DFT results

Task: estimate the PBEsol result for ZnS in P63mc (+1.5% biaxial strain in the (0001) plane).
Answer: calculated electronic band gap 1.93 eV
Experimentally, unstrained ZnS (zinc blende, F-43m) has a band gap of 3.7 eV.

Task: estimate the PBE result for ZrTi3Si4 in Pm (+1% biaxial strain in the (001) plane).
Answer: density of states N(E) averaged over approximately EF ± 0.2 eV 0.317 states/eV per atom

Task: estimate the r2SCAN result for InAgRb2Cl6 double perovskite (-1% biaxial strain in the (001) plane).
Answer: calculated direct gap Eg,dir 1.433 eV

Task: estimate the PBE result for cubic indium digermanate (+1% biaxial strain in the (110) plane, other dimensions held).
Answer: E(ε) − E(0) 2.906 meV/atom and direction-averaged in-plane stress σip (positive for tension) 4.100 GPa

Task: estimate the r2SCAN result for AgCu5Sn2 in Pmm2 (+1.6% biaxial strain in the (001) plane, other dimensions held) (remark: doubtful: the k-mesh, or the interpolation on it, may be too coarse).
Answer: E(ε) − E(0) 5.808 meV/atom

Task: estimate the PBEsol result for trigonal titanium(IV) oxide in #154 (-1.2% biaxial strain in the (11-20) plane).
Answer: E(ε) − E(0) 0.749 meV/atom and direction-averaged in-plane stress σip (positive for tension) -0.148 GPa

Q: What does r2SCAN+D4 give for CuAu-ordered In0.5Ga0.5Sb (remark: doubtful: the gap is so narrow that the bands may be crossed or inverted)?
A: The calculated direct gap Eg,dir is 0.070 eV.
In the lab, In0.5Ga0.5Sb (alloy, F-43m) shows a band gap of 0.34 eV.

Q: What does PBE+D3(BJ) give for monoclinic InSb3Se3Te3 in #8?
A: The average distance from the In site to its 6 nearest neighbors is 2.919 Å.

Task: estimate the r2SCAN result for monoclinic P2V2O7 in #14.
Answer: calculated Eg sampled on the k-grid (possibly larger than the full-zone gap, set to 0 when less than 0.1 eV) 2.66 eV

Task: estimate the rVV10 result for trigonal Al5InN5As in #156.
Answer: density of states N(E) averaged over approximately EF ± 0.4 eV 0.118 states/eV per atom

Q: What does WC give for cubic NiNbSi in #216?
A: The heat of formation is -0.43 eV atom⁻¹.

Q: What does PBE give for AlTi2N MAX phase (-3% biaxial strain in the (0001) plane)?
A: The calculated electronic band gap is 0.00 eV.
Measurements on unstrained AlTi2N (MAX phase, P63/mmc) find a band gap of 0 eV (a metal, no gap).

Q: What does MACE-MPA-0 (machine-learned potential) give for BaSrFeBiO6 in F-43m (+1.2% biaxial strain in the (001) plane) (remark: not the ground state)?
A: The E(ε) − E(0) is 2.724 meV/atom and the direction-averaged in-plane stress σip (positive for tension) is 2.504 GPa.

Q: What does LDA give for trigonal Al3Ga3PAs5 in #156?
A: The lowest zone-center optical phonon frequency (negative if imaginary) is 41.07 cm⁻¹.

Q: What does r2SCAN give for rhombohedral copper(I) gallium oxide in #160?
A: The density of states N(E) averaged over approximately EF ± 0.2 eV is 0.336 states/eV per atom.

Task: estimate the PET-MAD-S 1.6+D3(BJ) (machine-learned potential) result for B3 beryllium selenide (-3.6% uniaxial strain along [111]).
Answer: E(ε) − E(0) 11.87 meV/atom and stress along the uniaxial loading direction (positive for tension) -6.319 GPa

Q: What does GLLB-SC give for monoclinic ordered Ga0.75Al0.25N in #8 (+1% biaxial strain in the (001) plane)?
A: The calculated electronic band gap is 3.45 eV.
In the lab, Ga0.75Al0.25N (alloy, amorphous) shows an optical gap of 4.1 eV (film, from transmission cutoff near 300 nm, UV-visible transmission).

Task: estimate the LDA result for tetragonal NiW in #123 (-1.6% biaxial strain in the (001) plane) (remark: without LO-TO splitting).
Answer: ω_max(Γ) 247 cm⁻¹

Q: What does PBEsol give for trigonal AlGa3In2P6 in #156?
A: The c13 is 38.39 GPa, the c33 is 168.7 GPa, the c44 is 33.70 GPa, the νH is 0.271, the empirically predicted hardness HV is 6.309 GPa and the longitudinal sound speed in the polycrystalline material is 5.678 km s⁻¹.

Q: What does r2SCAN+rVV10 give for orthorhombic Ru4Ta3Ti in #65?
A: The density of states N(E) averaged over approximately EF ± 0.2 eV is 0.879 states/eV per atom.

Task: estimate the B3LYP result for rhombohedral CdPb3Te4 in #166.
Answer: calculated direct gap Eg,dir 1.548 eV

Task: estimate the LDA result for orthorhombic Zr2PbBaO6 in #25 (-1.5% uniaxial strain along [001]).
Answer: me* 0.67 m_e

Task: estimate the r2SCAN result for one-dimensional long-period superstructure Cu3Pd in #123.
Answer: density of states N(E) averaged over approximately EF ± 0.4 eV 0.272 states/eV per atom

Q: What does GW (G0W0@PBE) give for anatase-type zirconium oxide in #141 (-1.5% biaxial strain in the (001) plane)?
A: The calculated electronic band gap is 5.87 eV.
In the lab, unstrained ZrO2 (P21/c) shows a band gap of 5.5 eV.